First-principles data

In2AlAs2Sb (space group P3m1), at 2 GPa; B3LYP (remark: doubtful: the run may have ended in a false, metastable or unconverged electronic or spin state); calculated minimum direct band gap: 0.274 eV
cubic BiFeNb (space group F-43m, no. 216), on the lattice of NbFeSb; BLYP; bulk modulus K: 172 GPa
monoclinic SnZr2WTe8 (space group Pm, no. 6), at 4 GPa; r2SCAN+rVV10; mean density of states in a window of roughly ±0.4 eV centred on E_F: 0.430 states/eV per atom
monoclinic Zr2HfGeO8 (space group P2/m, no. 10); DFT (PBEsol); average volume per atom: 11 A^3/atom
tetragonal HfPbO2S (space group P4/mmm, no. 123), at 12 GPa; PET-OMAD-S (machine-learned potential); average volume per atom: 16 A^3/atom
trigonal AlIn2P3 (space group P3m1, no. 156), on the lattice of In2AlAs3; GW (G0W0 from PBE); calculated E_gap: 1.1 eV
γ-GeTe (space group Pnma), -1% biaxial strain in the (001) plane; r2SCAN+rVV10; longest center-to-vertex distance in the Te coordination polyhedron: 3.137 Å; ε_zz (z normal to the (001) plane): 0.315 %
Sr2SiMnO6 (space group P-3m1); DFT (PBEsol) (remark: not the ground state); E_f: -2.6 eV/atom
orthorhombic VTiC2 (space group Pmmm, no. 47); DFT (PBE); mean density of states in a window of roughly ±0.2 eV centred on E_F: 0.584 states/eV per atom; avg. Fermi velocity v_F: 3.896 10⁵ m/s
monoclinic SnCl4 (space group C2/c, no. 15); PBE+D3(BJ); density: 3.144 g/cm^3; mean distance to the closest neighbouring atom: 2.414 Å; unit-cell edge length c: 6.243 Å; ∠(a, c) of the conventional cell: 90.11 °; mean distance between the tin site and the 6 closest atoms: 2.498 Å
D019 Mg0.75Cd0.25; PBE+SOC (remark: doubtful); mean density of states in a window of roughly ±0.2 eV centred on E_F: 0.313 states/eV per atom
body-centered cubic Mo, at 1.5 GPa; CHGNet 0.3.0 (machine-learned potential); average volume per atom: 16 A^3/atom; vs measured: Mo (Im-3m) at ambient pressure: volume 15.57 Å³/atom (diffraction)